Computed values

- chalcopyrite magnesium silicon phosphide: rev-vdW-DF2 computed widest gap in the density of states around E_F 1.321 eV, computed HOMO-LUMO energy gap ΔE_HL 1.321 eV; vs observed: band gap = 2.34 eV (chalcopyrite, UV-vis-NIR transmittance)